{"formula": "AsS", "sg": "C2/c, No. 15", "case": "at 3 GPa", "xc": "HSE06+D3", "unit-cell parameter a [Å]": 9.589, "cell length b [Å]": 8.621, "unit cell dimension c [Å]": 8.742, "mass density [g/cm^3]": 4.046, "mean nearest-neighbour distance [Å]": 2.218, "distance from sulfur to the closest atom in its first coordination shell [Å]": 2.213, "experiment": "AsS (α, P21/c) at ambient pressure: density = 3.506 g/cm³ (292 K); AsS (beta (high-temperature polymorph), monoclinic C2/c): a = 9.962, b = 9.313, c = 8.871 Å (single crystal, single-crystal X-ray diffraction, on the paper's own axes)"}